{"formula": "CaLi2Na2P2", "sg": "R-3m", "xc": "r2SCAN", "volume [Å³ per atom]": 19.5}
{"formula": "Na2TaNbO6", "sg": "R3", "xc": "r2SCAN+rVV10", "volume [Å³ per atom]": 11.8}
{"formula": "Cs2AuSn2", "sg": "Cmcm", "xc": "r2SCAN", "volume [Å³ per atom]": 45.5}
{"formula": "Yb4As2O", "sg": "I4/mmm", "xc": "r2SCAN", "volume [Å³ per atom]": 21.9}
{"formula": "La2PbCaI4", "sg": "Imm2", "xc": "r2SCAN", "volume [Å³ per atom]": 42.1}
{"formula": "SrPt3P", "sg": "I4mm", "xc": "PBEsol", "volume [Å³ per atom]": 17.8}
{"formula": "AuBaH3", "sg": "Pm-3m", "xc": "r2SCAN", "volume [Å³ per atom]": 13.5}
{"formula": "CrV2B6", "sg": "P6/mmm", "xc": "PBEsol", "volume [Å³ per atom]": 7.6}
{"formula": "MoTi4B2", "sg": "P2/m", "xc": "r2SCAN", "volume [Å³ per atom]": 13.1}
{"formula": "AuBiPb2Te2S3", "sg": "Pmmn", "xc": "r2SCAN+rVV10", "volume [Å³ per atom]": 26.5, "measured": "volume 26.33 Å³/atom (293 K, diffraction)"}
{"formula": "Ru3ThC", "sg": "Pm-3m", "xc": "r2SCAN", "volume [Å³ per atom]": 14.9}
{"formula": "RuLi2ONCl5", "sg": "Pmn2_1", "xc": "r2SCAN", "volume [Å³ per atom]": 19.4}